DFT results

Co3RhAl4 (Im-3m)
functional: MACE-MPA-0 (machine-learned potential)
ΔH_f: -0.71 eV/atom

titanium monosulfide (P-6m2), +0.8% biaxial strain in the (11-20) plane
functional: DFT (r2SCAN)
cell length a: 3.282 Å
c-axis length: 3.242 Å
mass density: 4.418 g/cm³
average nearest-neighbor distance ⟨d_NN⟩: 2.486 Å
minimum first-shell coordination distance d_min of Ti: 2.486 Å
largest Ti–ligand distance in the first coordination shell: 2.494 Å
expt.: unstrained TiS (P-6m2): a = 3.287, c = 3.21 Å (powder); unstrained TiS (hexagonal, P63/mmc): density = 4.46 g/cm³ (theoretical density)

Ba2BiTaO6 (Pmm2), -2% uniaxial strain along [010]
functional: rSCAN
remark: doubtful
electron effective mass: 1.13 m₀

zirconium tritelluride (P4/nmm)
functional: DFT (PBEsol)
remark: doubtful
density of states within about 0.2 eV of the Fermi energy: 0.667 states/eV per atom